Simulation summary

Within rev-vdW-DF2, Ge2Si3C3Sn2 (space group P3m1) is found to have a lattice constant a of 3.286 angstrom, a length of lattice vector c of 17.83 angstrom, a density of 5.011 g/cm³, an average nearest-neighbor distance ⟨d$_{NN}$⟩ of 2.085 angstrom, a minimum first-shell distance around Ge of 2.323 angstrom and a maximum first-shell Ge–neighbour separation r$_{max}$ of 2.727 angstrom.

yttrium aluminum oxide (YAlO$_{3}$) (space group R$\bar{3}$c, #167) was studied in PET-MAD-S 1.6 (machine-learned potential), where its min. optical phonon freq. at Γ (imag. as negative) equals 60.97 1/cm.

Na3MnCPO7 (space group P21/m) was studied in PBE0, where its largest local spin magnetic moment μ$_{spin}$ equals 4.596 μB.

Within PBEsol, a freestanding sheet of GeSb$_{2}$Te$_{4}$ (-2% biaxial strain in its plane) is found to have a theoretical lowest direct bandgap of 0.662 eV.

PbSi$_{4}$C$_{5}$ (space group R3m, #160) (-3.6% biaxial strain in the (0001) plane, other dimensions held) was studied in HSE06, where its theoretical lowest direct bandgap equals 1.251 eV.

γ-Ca$_{2}$SiO$_{4}$ (space group Pnma, #62) (+2% biaxial strain in the (100) plane) was studied in PBEsol, where its volume per atom equals 13.9 Å³/atom. In the lab, unstrained Ca2SiO4 (Pnma) shows a volume of 13.72 Å³/atom (diffraction).

tin niobium germanide (SnNbGe$_{2}$) (space group P3m1, #156) was studied in PET-OMAD-S (machine-learned potential), where its single-crystal elastic constant C44 equals 3.20 GPa, its Poisson's ratio (Hill) equals 0.453, its speed of sound (longitudinal, polycrystalline) equals 3.432 km s⁻¹, its isotropic aggregate V$_{S}$ equals 1.010 km s⁻¹ and its θ$_{D}$^el equals 115.4 K.

SnSi$_{3}$C$_{2}$Ge$_{2}$ (space group P3m1, #156) was studied in PET-MAD-S 1.6 (machine-learned potential), where its min. optical phonon freq. at Γ (imag. as negative) equals 37.05 1/cm.